Crystal & Space group & Theory & Formation enthalpy [eV/atom] & experiment \\
\hline
B2 HfCo & Pm$\bar{3}$m, #221 & PBE0 & -0.51 & formation enthalpy -95 kJ/mol (experimental value quoted from Guo and Kleppa) \\
A15 V$_3$Si & Pm$\bar{3}$n, #223 & LAK & -0.43 & formation enthalpy -185.6 kJ/mol (powder, calorimetry) \\
orthorhombic Ba$_2$YInSe$_5$ & Cmc2$_1$, #36 & HSE & -1.85 & - \\
tetragonal ZrAl$_3$ & - & BEEF-vdW & -0.49 & formation enthalpy -206.4 kJ/mol (D023 tetragonal (tI16), 298 K, solution calorimetry in liquid Al) \\
CsLiSO4 & Pnma & revPBE+D3 & -1.90 & - \\
L21 Rh$_2$CuSn & - & rev-vdW-DF2 & -0.33 & - \\
FeB-type HfSi & - & LAK & -0.78 & formation enthalpy -142 kJ/mol, or -0.737 eV/atom (298 K) \\
CsCl-type LuPd & - & vdW-DF-cx & -0.92 & - \\
layered LiVO$_2$ & - & r2SCAN+D4 & -2.59 & - \\
monoclinic K$_2$CuGa$_3$Se$_6$ & C2/c, #15 & r2SCAN-L & -0.90 & - \\
cubic BN & F$\bar{4}$3m, #216 & MS2 & -1.30 & formation enthalpy -266.8 kJ/mol (cubic (c-BN), 298 K, fluorine combustion calorimetry) \\
α-NiS & P6$_3$/mmc, #194 & OFR2 & -0.34 & formation enthalpy -92.8 kJ/mol (NiAs type, 298 K) \\